Simulation summary

Task: estimate the DFT-PBE result for an ultrathin sheet of NbS₂Cl₂ in C2/m, monoclinic (2 layers thick).
Answer: ionization potential 5.51 eV

Q: What does PBE+D3 give for a (111) film of CaCl2 (about 8 Å thick, with I for the outermost Cl)?
A: The ionization potential is 7.08 eV.

Q: What does HSE06@PBE give for the (11-20) surface of alpha-LiGaO2 in R-3m (5.8 Å film)?
A: The ionization potential is 7.23 eV.

Q: What does DFT-r2SCAN give for the (100) surface plane of In₂Al₂S₅O in C2, monoclinic (9.1 Å thick film)?
A: The ionization potential is 5.79 eV.

Q: What does DFT-PBE give for the (001) surface of rock-salt ScN in Fm-3m (11.3 Å film)?
A: The ionization potential is 3.56 eV.

Q: What does DFT-PBE give for the (110) surface of chalcopyrite CdGeP2 in I-42d (4.0 Å film)?
A: The ionization potential is 5.62 eV.

Q: What does PBEsol0 give for an ultrathin sheet of dibismuth tritelluride in R-3m, rhombohedral (1 layer thick)?
A: The ionization potential is 6.11 eV.
As measured, Bi2Te3 (R-3m) has an ionisation energy of 5.3 eV (photoemission threshold).

Q: What does PW91 give for the (110) surface of chalcopyrite AgAlS2 in I-42d (4.0 Å film)?
A: The ionization potential is 6.46 eV.

Task: estimate the DFT-PBE result for the (010) surface of In2AlN3 in Imm2 (15.2 Å film).
Answer: ionization potential 5.09 eV

Task: estimate the DFT-PBEsol result for an ultrathin sheet of Sn₃TeSe₅ (remark: doubtful).
Answer: ionization potential 5.79 eV

Q: What does PW91 give for the (001) surface plane of MgZr₂O₅ in Cmcm, orthorhombic (10.4 Å thick film)?
A: The ionization potential is 5.41 eV.

Task: estimate the optB88-vdW result for the (11-20) surface of B2NP in R3m (5.8 Å film).
Answer: ionization potential 5.59 eV

Q: What does DFT-HSE06 give for an ultrathin sheet of ZrSnS₄ in P2/m, monoclinic (2 layers thick)?
A: The ionization potential is 7.22 eV.

Task: estimate the PW91 result for the (001) surface plane of pyrite-type osmium(IV) sulfide in Pa-3, cubic (11.3 Å thick film).
Answer: ionization potential 4.98 eV

Q: What does DFT-r2SCAN give for the (100) surface plane of Al₃PAs₂ in I-4m2, tetragonal (10.0 Å thick film)?
A: The ionization potential is 5.68 eV.

Q: What does PBE+D3 give for the (010) surface plane of Sr2PbO4-type dicadmium stannate (10.1 Å thick film)?
A: The ionization potential is 5.89 eV.

Q: What does DFT-PBEsol give for the (110) surface plane of carbon in Fd-3m, cubic (18.9 Å slab, dangling bonds saturated with H)?
A: The ionization potential is 2.94 eV.

Q: What does DFT (LDA) give for the (001) surface plane of SC16 gallium monoarsenide in Pa-3, cubic (10.6 Å thick film)?
A: The ionization potential is 4.92 eV.
Measurements on GaAs (F-43m) find an ionisation energy of 5.58 eV ((001) face, c(4x4) reconstruction, work function plus Fermi level position 0.73 eV).

Q: What does DFT-PBEsol give for the (11-20) surface of Tl2VCS in P-6m2 (3.5 Å film)?
A: The ionization potential is 3.60 eV.

Task: estimate the DFT (LDA) result for the (110) surface plane of zincblende zinc monosulfide in F-43m, cubic (3.9 Å thick film).
Answer: ionization potential 6.31 eV
As measured, it has an ionisation energy of 7.5 eV ((110) face, photoemission).

Task: estimate the DFT-HSE06 result for an ultrathin sheet of diantimony tritelluride in R-3m, rhombohedral (3 layers thick).
Answer: ionization potential 4.70 eV

Task: estimate the DFT (LDA) result for an ultrathin sheet of BiSb₃Te₆ in Pm, monoclinic (1 layer thick).
Answer: ionization potential 5.26 eV

Task: estimate the optB86b-vdW result for the (001) surface plane of CaC2-type barium dioxide (10.1 Å thick film).
Answer: ionization potential 4.58 eV

Q: What does HSE06@PBE give for the (10-10) surface plane of K₂ClBr in R-3m, rhombohedral (6.4 Å thick film)?
A: The ionization potential is 6.08 eV.